Computed values

hybrid DFT (HSE06) gives enargite AsCu3S4 ((001) biaxial strain, ε = +1.5%) a calculated E_gap of 0.58 eV. Experiment gives unstrained AsCu3S4 (Pmn21) a band gap of 1.24 eV.
optB86b-vdW gives tetragonal BiInN4Sc2 (P4/mmm) ((001) biaxial strain, ε = +2%) a density of states within about 0.2 eV of the Fermi energy of 0.138 states/eV per atom.
DFT (PBEsol) gives orthorhombic AsNbPTa (Imm2) a density of states within about 0.2 eV of the Fermi energy of 0.163 states/eV per atom and a Fermi velocity averaged over the Fermi surface of 3.508 10⁵ m/s.
DFT (PBEsol) gives tetragonal O6RuSr2Ti (P4/mmm) (remark: doubtful) a spin polarisation in the vicinity of the Fermi level of 18.52 % and a max. atomic spin moment m_s of 0.343 μ_B.
HSE06@PBE gives Li3AsO4 (Pmn21) (+1% biaxial strain in the (001) plane) a calculated min. direct gap of 6.139 eV.
DFT (LDA) gives rhombohedral AlGa3O6 (R32) (R32 configuration, 38% heteroatomic pairs) (remark: doubtful: it includes the strain energy of another functional's geometry) a configurational energy (R3 ordering taken as zero) of 3.055 meV per atom.
PET-OMat-S (machine-learned potential) gives Co2Pd (P-3m1) (+1.5% uniaxial strain along [0001], other dimensions held) a strain energy of 2.879 meV per atom and a longitudinal stress in uniaxial tension (+) or compression (−) of 4.792 GPa.
DFT (PBE) predicts that rhombohedral chromium trifluoride (R-3c) (remark: doubtful) has a conduction-band effective mass of 2.75 m_0.
DFT (PBE) gives wurtzite CuCl (P63mc) a mass per unit volume of 4.110 g/cm^3, an average nearest-neighbor distance ⟨d_NN⟩ of 2.334 angstrom, a lattice parameter a of 3.821 angstrom, a lattice parameter c of 6.326 angstrom and an average Cl-site bond length (4 nearest neighbors) of 2.351 angstrom. Experiment gives CuCl (P63mc) a = 3.91, c = 6.42 Å (wurtzite, high-temperature phase). Experiment gives CuCl (nantokite, F-43m) a density of 4.14 g/cm³ (measured specific gravity).
DFT (PBEsol) gives orthorhombic GeO8Sn3 (Cmmm) a calculated E_gap of 0.85 eV.
MACE-MPA-0 (machine-learned potential) gives rhombohedral LiNaNbO6Ta (R3) a bulk elastic modulus of 91 GPa.
hybrid DFT (HSE06) predicts that monoclinic magnesium germanium nitride (P21/c) ((010) biaxial strain, ε = +1%) has a calculated E_gap of 3.67 eV. In experiments on MgGeN2 (Pna21), the band gap is 4.28 eV (film, optical transmittance).
PET-OMAD-S (machine-learned potential) predicts that L10 NiZn (P4/mmm) has a bulk elastic modulus of 161 GPa.
DFT (LDA) gives SiO2 (Fd-3m) (+2.4% uniaxial strain along [111], other dimensions held) a strain energy of 7.468 meV per atom and a longitudinal stress in uniaxial tension (+) or compression (−) of 5.790 GPa.
DFT (PBEsol) gives trigonal AlAs4BGa2 (P3m1) (under uniaxial strain of -3% in the [1-100] direction) a lattice parameter a of 3.758 angstrom, a lattice parameter c of 12.86 angstrom, a mass per unit volume of 4.938 g/cm^3, an average nearest-neighbor distance ⟨d_NN⟩ of 2.286 angstrom, a shortest center-to-vertex distance in the Ga coordination polyhedron of 2.373 angstrom and a largest Ga–ligand distance in the first coordination shell of 2.449 angstrom.
MACE-MPA-0 (machine-learned potential) gives LaTaO4 (P2/c) a bulk elastic modulus of 134 GPa.
DFT (PBE) gives Y6Mn14Fe9 (Fm-3m) a calculated lowest unoccupied minus highest occupied band energy on the Brillouin-zone sampling grid (can exceed the band gap, 0 if smaller than 0.1 eV) of 0.00 eV.
SevenNet-0 (machine-learned potential) gives Zr2NC (R-3m) a formation enthalpy of -1.34 eV atom⁻¹.
hybrid DFT (HSE06) predicts that cubic Be2Ti (Fd-3m) (9 GPa) has a magnetic moment of 0.45 Bohr magnetons per atom.
DFT (PBEsol) gives wurtzite CdS (P63mc) (+2% biaxial strain in the (0001) plane, other dimensions held) (remark: doubtful) a static dielectric constant of 10.3. When unstrained CdS (wurtzite, P63mc) is measured, the static permittivity is 9.12 (one of two values listed).
GW (G₀W₀@PBE) predicts that GaB2N2P (Cm) has a calculated E_gap of 2.29 eV.
DFT (PBEsol) predicts that cubic niobium monocarbide (F-43m) has a density of states within about 0.2 eV of the Fermi energy of 0.491 states/eV per atom, a Fermi velocity averaged over the Fermi surface of 5.411 10⁵ m/s and a relative energy (rocksalt phase = 0) of 667.5 meV per atom.
SevenNet-0 (machine-learned potential) predicts that monoclinic MnNi2Pt (P2/m) has a G_VRH of 53.08 GPa, an aggregate Young's modulus Y (VRH) of 143.7 GPa, a Poisson's ratio (Hill) of 0.354, a polycrystalline P-wave velocity of 4.439 km s⁻¹, a polycrystalline transverse sound velocity of 2.112 km s⁻¹ and a Debye temperature derived from elastic moduli of 302.2 K.
DFT (PBEsol) gives BaS (P63/mmc) (started as NiAs type) a frequency of the lowest Γ-point optical mode (negative values denote imaginary frequencies) of 49.43 cm-1, a mean electronic dielectric constant ε_∞ of 5.025, a static refractive index n(0) averaged over directions of 2.242 and a birefringence (n_e − n_o) of 0.037. Experiment gives BaS (Fm-3m) a refractive index of 2.155 (at 589 nm, 298 K). Experiment gives BaS (rock-salt, Fm-3m) an electronic permittivity of 4.64.
DFT (LDA) gives hexagonal ReS2Te2V (P-6m2) ((0001) biaxial strain, ε = +1.5%) a density of states within about 0.2 eV of the Fermi energy of 0.602 states/eV per atom.
DFT (PBEsol) predicts that orthorhombic BFeNi (Fmmm) (under uniaxial strain of +1.5% in the [001] direction) has a density of states within about 0.2 eV of the Fermi energy of 0.846 states/eV per atom, a spin polarisation in the vicinity of the Fermi level of -3.35 %, a max. atomic spin moment m_s of 1.578 μ_B, a strain energy of 1.891 meV per atom and a longitudinal stress in uniaxial tension (+) or compression (−) of 4.562 GPa.
DFT (PBEsol) gives orthorhombic CN2Nb2Ti (Imm2) (under uniaxial strain of +2.25% in the [001] direction) a calculated E_gap of 0.00 eV.
PBE+D3(BJ) predicts that trigonal BeS2Zn (P3m1) has a calculated E_gap of 3.10 eV.
DFT (r2SCAN) gives orthorhombic CaFe4MgO8 (Pmn21) a max. atomic spin moment m_s of 4.080 μ_B.
HSE06@PBE gives 2H epsilon-gallium(II) selenide (under uniaxial strain of -1.2% in the [11-20] direction) a calculated min. direct gap of 1.646 eV. Experiment gives unstrained GaSe (ε, P-6m2) a smallest direct gap of 2.13 eV (single crystal, 4.2 K, magneto-optical absorption).
DFT (PBE) predicts that Zr3TiS8 (Amm2) has a volume of 20.1 Å³/atom.
PBE+D3(BJ) predicts that t-tellurium ((0001) in-plane biaxial strain of -2.4%, no out-of-plane cell relaxation) has an average nearest-neighbor distance ⟨d_NN⟩ of 2.912 angstrom, a shortest center-to-vertex distance in the Te coordination polyhedron of 2.912 angstrom and a largest Te–ligand distance in the first coordination shell of 2.912 angstrom.